First-principles data

simple cubic Bi
functional: PET-OMat-S (machine-learned potential)
V/N: 35.3 Å³/atom
measured: Bi (R-3m): volume 35.39 Å³/atom (diffraction)

hexagonal PtNiSi (P6₃/mmc), pressurized to 10 GPa
functional: PET-OMat-S (machine-learned potential)
V/N: 12.3 Å³/atom

monoclinic Ge₂Sb₂Te₅ (Cm)
functional: MACE-MPA-0 (machine-learned potential)
V/N: 32.5 Å³/atom

theta-Al₂O₃, [010] axis strained uniaxially by -0.5%
functional: rigid-ion Morse (force field)
V/N: 8.9 Å³/atom
measured: unstrained Al2O3 (C2/m): volume 9.37 Å³/atom (diffraction)

TiRuP (P-62m)
functional: rev-vdW-DF2
V/N: 13.8 Å³/atom

α-CsSnI₃, [111] axis strained uniaxially by +2.4%
functional: MACE-MPA-0 (machine-learned potential)
V/N: 50.0 Å³/atom
measured: unstrained CsSnI3 (Pnma): volume 43.59 Å³/atom (300 K, diffraction)

orthorhombic TaNbO₅ (Cmcm), pressurized to 2 GPa
functional: rSCAN
V/N: 18.5 Å³/atom

rhombohedral V₅Cd₂C₃ (R3̄m)
functional: GGA-PBE
V/N: 12.6 Å³/atom

cubic MgLi₂ (Fd3̄m), biaxially strained by +2% in the (001) plane
functional: GGA-PBE
V/N: 20.3 Å³/atom

BaCd2Sb2 (P-3m1)
functional: GGA-PBEsol
V/N: 31.4 Å³/atom

tetragonal Pb₃CGe₂ (I4̄m2)
functional: LDA
V/N: 26.7 Å³/atom

tetragonal SrTiN₂ (P4/nmm)
functional: MACE-MPA-0+D3(BJ) (machine-learned potential)
V/N: 14.5 Å³/atom

rhombohedral Sc₂In₂Al₃N₇ (R3m), biaxially strained by -3% in the (0001) plane
functional: GGA-PBEsol
V/N: 9.9 Å³/atom

Fe9Co5Ni2 (P4/mmm), -3.6% uniaxial strain along [100]
functional: PET-OMat-S (machine-learned potential)
V/N: 11.4 Å³/atom

TlGaTe2 (R-3m)
functional: SCAN
V/N: 28.8 Å³/atom
measured: TlGaTe2 (I4/mcm): volume 30.48 Å³/atom (diffraction)

monoclinic PdPtGeSi (Pm)
functional: PET-OMat-S (machine-learned potential)
V/N: 16.0 Å³/atom

SnSTe (R3m), at 2 GPa
functional: rev-vdW-DF2
V/N: 26.3 Å³/atom

trigonal W₃MoS₇Se (P3m1), [11̄00] axis strained uniaxially by -1.5%
functional: GFN1-xTB (tight binding)
V/N: 17.1 Å³/atom

monoclinic Bi₂Sb₂SeTe₅ (Pm)
functional: TPSS
V/N: 33.8 Å³/atom

tetragonal Na₂Ni₂CS (P4mm), biaxially strained by -2% in the (001) plane
functional: GGA-PBEsol
V/N: 16.8 Å³/atom

orthorhombic LaYAl₂O₆ (Imm2), [001] axis strained uniaxially by -4.5%
functional: SevenNet-0 (machine-learned potential)
V/N: 10.6 Å³/atom

orthorhombic Sn₂BiTaO₆ (Pmm2)
functional: r2SCAN+rVV10
V/N: 16.0 Å³/atom

trigonal InGaN₂ (P3m1), pressurized to 8 GPa
functional: r²SCAN
V/N: 12.9 Å³/atom

tetragonal AlVO₄ (I4̄m2), biaxially strained by -0.5% in the (100) plane
functional: CHGNet 0.3.0 (machine-learned potential)
V/N: 10.5 Å³/atom